Calculated properties

C7Cs3Cu2N7S7Sr (I-42m, #121) by r2SCAN → gap slope with pressure 73.8 meV/GPa, calculated gap slope with log volume -1.44 eV, calculated least direct gap slope with log volume -1.36 eV, hydrostatic bulk modulus 19.5 GPa
ordered AlSb0.5P0.5 (I-42d, #122) by r2SCAN+rVV10 → gap slope with pressure -20.3 meV/GPa, calculated gap slope with log volume 1.48 eV, calculated least direct gap slope with log volume 1.48 eV, hydrostatic bulk modulus 72.6 GPa
AsFeO4 (P6_422, #181) by r2SCAN+U → gap slope with pressure 47.6 meV/GPa, calculated gap slope with log volume -3.89 eV, calculated least direct gap slope with log volume -2.98 eV, log moment slope with log volume 0.02, hydrostatic bulk modulus 81.8 GPa
CsCl-type BrRb (Pm-3m, #221) by r2SCAN+rVV10 → gap slope with pressure 209 meV/GPa, calculated gap slope with log volume -4.10 eV, calculated least direct gap slope with log volume -4.10 eV, hydrostatic bulk modulus 19.6 GPa [measured: bulk modulus = 16.3 GPa (extrapolated to zero pressure, where this structure is unstable, at 300 K, by x-ray diffraction under compression, on a polycrystal); BrRb (NaCl structure, Fm-3m): pressure slope of the gap = 179 meV/GPa (from shift of lowest exciton absorption peak, up to 3 kbar, UV absorption under pressure)]